First-principles data

| formula | space group | case | method | EA [eV] | experiment |
|---|---|---|---|---|---|
| gamma-InSe | No. 160 | atomically thin sheet, 3 monolayers | DFT-LDA | 5.1 | InSe (layered, R3m): electron affinity = 4.45 eV (few layers) |
| BiSbSeTe2 | No. 12 | atomically thin sheet, 1 layer thick | PBE+D3(BJ) | 4.3 | - |
| YPO4 | - | slab model of the (100) surface, approx. thickness 10 Å, S instead of the outermost O | DFT (PBEsol) | 2.7 | - |
| beta-Si3N4 | - | (0001) slab, film 7.3 angstroms in thickness | HSE06@PBE | 3.3 | Si3N4 (amorphous): electron affinity = 2 eV |